When the (101) surface of RhTa7Nb7ReO40 (space group Cm) is calculated with DFT (r2SCAN), the surface energy per unit area is 0.70 J/m^2. When ZrTaRu2SbTe (space group P-4m2) is calculated with DFT (r2SCAN), the magnetization M is 0.00 μ_B/atom. We ran DFT (r2SCAN) on the (0 0 1) surface of Mg3Zn8InTe12 (space group #1) and found that its surface energy per unit area is 0.27 J/m^2. We ran DFT (r2SCAN) on SrAs2O6 (space group #162) and found that its ΔHf is -1.93 eV/atom. When BaLuYSn2Se (space group #59) is calculated with r2SCAN+rVV10, the cell volume per atom is 29.1 Å³/atom. We ran DFT (r2SCAN) on the (001) surface of CuAl3As2Se2 (space group P-4m2) and found that its surface energy per unit area is 0.31 J/m^2. When Ac3BiS3 (space group #161) is calculated with r2SCAN+rVV10, the magnetization M is 0.00 μ_B/atom. We ran RPBE on CaCu11 (space group #141) (remark: +0.39 eV and +0.53 eV on other faces) and found that its difference in adsorption energy (H minus CO) calculated with the RPBE functional is 0.60 eV. We ran r2SCAN+rVV10 on Sr2PtGe (space group #38) and found that its ΔHf is -0.79 eV/atom. When Li7Ga3C18 (space group #156) is calculated with r2SCAN+rVV10, the cell volume per atom is 10.1 Å³/atom. When TiTaN3 (space group R-3) is calculated with DFT (r2SCAN), the incompressibility is 267 GPa. When PdAu6Tl (space group I4/mmm) is calculated with DFT (r2SCAN), the incompressibility is 133 GPa. We ran r2SCANh on Ag7Cu8GaAl16S32 (space group #8) and found that its cell volume per atom is 19.8 Å³/atom. When LiCdAlF6 (space group #188) is calculated with hybrid DFT (HSE06), the calculated VBM–CBM gap is 7.52 eV. When NaSr3Hf2Ta3N10 (space group C2) is calculated with DFT (r2SCAN), the calculated VBM–CBM gap is 1.30 eV. When In10Ga4Se21 (space group #159) is calculated with r2SCAN+rVV10, the elastic shear modulus is 9 GPa and the Young's modulus (Y) is 26 GPa. We ran DFT (r2SCAN) on BaSnS2 (space group #14) and found that its mass density is 4.48 g/cm3, its ΔE vs. competing phases is -19 meV/atom and its E_coh is 4.31 eV/atom. Experiment gives BaSnS2 (P21/c) a density of 4.6298 g/cm³ (monoclinic, from X-ray cell). We ran DFT (r2SCAN) on Zr (space group #63) and found that its elastic shear modulus is 41 GPa and its Young's modulus (Y) is 109 GPa. Experimentally, Zr (P63/mmc) has a shear modulus of 36.4 GPa (single crystal, Hill average of measured single-crystal constants). Experimentally, Zr (hcp, P63/mmc) has a Young's modulus of 94.5 GPa (average). We ran DFT (r2SCAN) on GdHf6TaO16 (space group P1) and found that its cell volume per atom is 11.8 Å³/atom. We ran DFT-PBEsol on V5W4S (space group Cmcm) and found that its average surface energy of the equilibrium crystal shape is 2.43 J/m^2, its relative area of the most exposed facet family in the Wulff construction is 44 %, its Wulff shape flatness is 1.71, its elongation ratio of the Wulff shape is 1.03, its particle sphericity from the Wulff construction is 0.86 and its formation energy ΔEf for a 5 nm crystallite is 0.002 eV/atom. When orthorhombic perovskite CaTiO3 (ion: O, by: vacancy, directions: 3) is calculated with r2SCAN (on a learned potential's structures, which DFT didn't relax again where its forces were small, with any size correction from that potential's own relaxations) (remark: here with no correction for the supercell's size), the Em (O vacancy, 3D) is 0.41 eV. When Mn2Fe3Ge3 (space group #194) is calculated with DFT (r2SCAN), the mass density is 7.72 g/cm3, the ΔE vs. competing phases is 67 meV/atom, the E_coh is 4.08 eV/atom and the DOS(EF) is 0.48 per eV per atom. We ran hybrid DFT (HSE06) on ordered Zr0.5Ti0.5O2 (space group #13) and found that its calculated VBM–CBM gap is 4.75 eV. Experimentally, Zr0.5Ti0.5O2 (alloy, Pbcn) has a band gap of 3.65 eV (diffuse reflectance at room temperature). We ran DFT (r2SCAN) on the (1 1 0) surface of ErPt2 Laves phase (alternate slab termination) and found that its surface energy per unit area is 1.59 J/m^2.